Computed values

- MgVO₃ in Cmcm, #63: rSCAN (remark: doubtful: it includes the strain energy of another functional's geometry) formation energy -2.9 eV per atom
- In₃Al₃As₂N₃Sb in Cm, #8: LDA theoretical electronic band gap 0.0 eV
- HfNbRuZn in I4/mmm, #139, shear strain of +1.12% between the [001] and [110] directions: PBEsol min. optical phonon freq. at Γ (imag. as negative) 95.57 1/cm
- YAl₃N₄ in R3m, #160: r2SCAN+D3(BJ) static relative permittivity 11
- MoV in Pm-3m: HSE06 formation energy -0.1 eV per atom
- CaScGe2 in Amm2: r²SCAN calculated density 4.430 g/cm^3, nearest-neighbor distance averaged over all atoms 2.736 angstrom, a 3.850 angstrom, unit-cell parameter b 4.253 angstrom, lattice constant c 10.54 angstrom, ⟨d⟩ from the Ca site to its 7 NNs 3.010 angstrom
- Mg₂SnSiAs₄ in I4̄, #82: HSE06 volume per atom 25 Å³ per atom
- WRu3In2 in P4/mmm: LAK density of states within about 0.2 eV of the Fermi energy 0.546 states/eV per atom
- Hf₃WO₈ in Immm, #71: SevenNet-l3i5 (machine-learned potential) (remark: without LO-TO splitting) maximum zone-center phonon frequency (no LO-TO splitting) 722 1/cm
- monoclinic NiTi, shear strain of +2.4% between the [100] and [010] directions: MEAM (force field) (remark: doubtful: it relaxed to a cell whose proportions differ from the given one's by over 8%) E_strain 3.214 meV atom⁻¹, shear stress τ 3.046 GPa
- BaGa2SiSe6 in P1: r²SCAN volume per atom 27 Å³ per atom
- GaVO₄ in P2/c, #13: MACE-MPA-0 (machine-learned potential) (remark: without LO-TO splitting) maximum zone-center phonon frequency (no LO-TO splitting) 759 1/cm
- YSc₂InN₄ in I4/mmm, #139: HSE06 theoretical lowest direct bandgap 1.775 eV
- MgHg₃O₄ in P4̄m2, #115: PBEsol (remark: without LO-TO splitting) maximum zone-center phonon frequency (no LO-TO splitting) 525 1/cm
- Cu₂FeCl₄ in I4̄2m, #121: HSE03 electron effective mass m* 1.14 m0
- CdCN₂ in R3̄m, #166: TM volume per atom 13 Å³ per atom [expt.: volume 13.10 Å³/atom (diffraction)]
- Cu₂CdPbS₂Te₂ in Fmm2, #42, at a pressure of 2 GPa: MS-PBEl density of states within about 0.2 eV of the Fermi energy 0.276 states/eV per atom
- MgPb₂SnTe₄ in P2/m, #10: r²SCAN a 7.757 angstrom, unit-cell parameter b 4.490 angstrom, lattice constant c 7.817 angstrom, calculated density 6.901 g/cm^3, nearest-neighbor distance averaged over all atoms 3.116 angstrom, interaxial angle β in the conventional cell 109.3 °
- Ru₂B₃ in P6₃/mmc, #194: SCAN formation energy -0.3 eV per atom
- tetragonal VIr: optB88-vdW density of states within about 0.2 eV of the Fermi energy 1.141 states/eV per atom, average v_F 4.371 10⁵ m/s
- Cu2SiS3 in Imm2: HSE06 volume per atom 18 Å³ per atom
- LaAg₃Si₂ in Cmmm, #65: SOGGA volume per atom 19 Å³ per atom
- In₃GaAs₃Sb in Cm, #8: HSE06 theoretical electronic band gap 0.0 eV
- CaH₂ in P4₂/mnm, #136: TPSS relative total energy (Pnma phase taken as zero) 140.6 meV atom⁻¹